ordered PuOI0.25Cl0.75 [I4mm]; r²SCAN; formation energy -3.04 eV atom⁻¹
Y6Ga2Al [P-62m], (10-10) face, 6.7 Å thick film; MACE-MPA-0 (machine-learned potential); surface formation energy 0.95 J/m²
Sc5Hf3N8 [R-3m], C_{N} defect (next to 2 Hf and 4 Sc), 1/16 substitution; r²SCAN; a 6.386 Å; lattice parameter c 15.64 Å; average of the 6 shortest interatomic distances from the doping site 2.251 Å; change in average atomic volume 0.702 %
Cs2MnSe2 [Ibam], neutral F_{i} defect, 30-atom simulation cell, with respect to the elemental phases; r²SCAN+rVV10 (remark: not the ground state; doubtful: it includes the strain energy of another functional's geometry); ΔEf -2.94 eV
Ca2PtAu [P4/mmm], In_{Au} defect, 1/8 substitution; r²SCAN; energy of substitution 0.83 eV
TiPdAl [P6_3/mmc], neutral Ti_{Pd} defect, 36-atom simulation cell, with respect to the elemental phases; GGA-PBEsol; ΔEf 1.35 eV
MoIr5 [C2/m], (1 1 0) face, 10.4 Å thick film; MS-PBEl; electronic DOS in a window of about ±0.2 eV centered on the Fermi energy 1.028 states/eV per atom
CaMgY2, (110) slab, thickness t ≈ 8 Å (ordered-cell indices), Ba substitution at the outermost Ca sites; GGA-PBEsol; mean NN distance 3.274 Å; vertical height h between the lowest and highest atoms 6.657 Å; distance from a substituted site to the nearest host atom in the film 3.839 Å
Cd2ZnS2Te [P3m1]; vdW-DF2 (remark: doubtful: it includes the strain energy of another functional's geometry); formation energy -0.56 eV atom⁻¹
GeGaSbSe [P3m1]; DFT-LDA (remark: doubtful: it relaxed to a cell whose proportions differ from the given one's by over 8%; without LO-TO splitting); ω_max(Γ) 291 cm-1
La4Ti2Zn2Bi3AsO4 [Fmm2]; r²SCAN+D3(BJ) (remark: doubtful: it includes the strain energy of another functional's geometry); formation energy -1.91 eV atom⁻¹
RhAu3Cu4 [C2/m]; r²SCAN; a 5.698 Å; length of lattice vector b 5.696 Å; lattice parameter c 7.472 Å; volumetric mass density 14.04 g/cm³; mean NN distance 2.631 Å; β (conventional cell) 112.4 degrees
LaLuO3 [P3m1], (11-20) face, 5.6 Å thick film; HSE; calculated band gap 3.60 eV; vs measured: LaLuO3 (Pnma): optical gap 5.6 eV (at an unstated temperature, on a single crystal)
Ti5V7 [P-3m1], (10-10) face, 8.6 Å thick film; GGA-PBEsol; E_vac − EF 4.12 eV
LaAgIn5 [P4/mmm], Sr_{La} defect, 1/4 substitution; PBEsol+D3(BJ); electronic DOS in a window of about ±0.4 eV centered on the Fermi energy 0.475 states/eV per atom
LaScC [Pmmn], (0 1 0) face, 4.6 Å thick film; r²SCAN+SOC; electronic DOS in a window of about ±0.2 eV centered on the Fermi energy 1.025 states/eV per atom
Mn4FePtNi4 [P4mm]; r²SCAN; net magnetic moment μ 2.20 Bohr magnetons per atom
scheelite ZrGeO4; evGW0@r²SCAN; calculated widest band gap in the vicinity of the Fermi level 6.249 eV; calculated energy gap between occupied and unoccupied states 6.249 eV
Pt2AgSn4 [R-3m], neutral Pt_{Sn} defect (6-fold site), 28-atom simulation cell, with respect to the elemental phases; GGA-PBEsol; ΔEf 1.22 eV
K2AlF6 [P-3m1], (11-20) face, 11.2 Å thick film; HSE (remark: doubtful: a missing or small moment may come from starting with too little spin, or none); electronic DOS in a window of about ±0.2 eV centered on the Fermi energy 0.459 states/eV per atom
Hf3IrAu2Al3 [P-62m]; GGA-PBEsol; electronic DOS in a window of about ±0.2 eV centered on the Fermi energy 0.497 states/eV per atom; Hill-averaged shear modulus GH 74.79 GPa; modulus of elasticity (Hill average) 194.4 GPa; C11 240.5 GPa; C12 105.7 GPa; C13 132.1 GPa
Sr2PtZn3Ga4 [P-4m2], neutral V_{Ga} defect (site 1 of 3), 30 atoms per supercell; HSE; electronic DOS in a window of about ±0.4 eV centered on the Fermi energy 0.368 states/eV per atom
Fr4HfTe4 [I-42m], (1 1 0) face, 16.4 Å thick film; r²SCAN; surface formation energy 0.19 J/m²
Fe8Pt [I4/mmm], (1 0 0) face, 4.3 Å thick film; vdW-DF2; net magnetic moment μ 2.45 Bohr magnetons per atom